First-principles data

Compound	Symmetry	System	Functional	Remark	Result	expt.
SnY₃N	Pm-3m, cubic	-	SevenNet-l3i5 (machine-learned potential)	-	longitudinal wave speed c_L in a polycrystal 4.813 km s⁻¹; transverse sound velocity v_t of the polycrystalline aggregate 2.619 km s⁻¹; Θ_D (elastic) 310.4 K	-
PdU₂C₂	I4/mmm, tetragonal	-	MACE-MPA-0 (machine-learned potential)	without LO-TO splitting	highest phonon wavenumber at q = 0 (without LO–TO splitting) 441 cm-1	-
CuAl₂	I4/mmm, tetragonal	-	PBEsol	-	K_0 105 GPa	CuAl2 (I4/mcm): bulk modulus = 117 GPa (powder, equation of state fit)
AlPt₂Pd₄La₂	C2/m, monoclinic	+1.2% uniaxial strain along [001]	r²SCAN	-	maximum distance from Pt to its first-shell neighbors 2.492 Å; average lateral strain -0.390 %	-
Ga₅H₉	I4mm, tetragonal	at 1 GPa	evGW0@r2SCAN	-	theoretical minimum direct band gap 4.476 eV; median optical transition energy 7.471 eV	-
rock-salt TlCl	Fm-3m	+1% biaxial strain in the (110) plane	HSE06	-	minimum optical phonon frequency ω_min at the Γ point (imaginary modes negative) 54.44 cm-1	-
Nb	-	+5.4% shear strain between [110] and [001]	HSE06	-	theoretical energy gap 0.00 eV	unstrained Nb (Im-3m): band gap = 0 eV (a metal, no gap)
RuAs₄	C222₁, orthorhombic	-	r²SCAN	-	electron band mass 0.41 m_0	-
MgLi₂GeTe₄	I-4, tetragonal	-	r²SCAN	-	directionally averaged hole effective mass (harmonic mean) 0.435 m_0	-
ZnPdCoCa₂	Imm2, orthorhombic	-	PBEsol	-	cell volume per atom 19.4 Å³ per atom	-
α-Nb₂C	Pnma, orthorhombic	-	AM05	doubtful: it includes the strain energy of another functional's geometry	heat of formation -0.56 eV atom⁻¹	Nb2C (α, orthorhombic): formation enthalpy = -191.5 kJ/mol
Cu₂Ti₄W₂Ta	C2/m, monoclinic	-	MACE-MPA-0 (machine-learned potential)	without LO-TO splitting	highest phonon wavenumber at q = 0 (without LO–TO splitting) 234 cm-1	-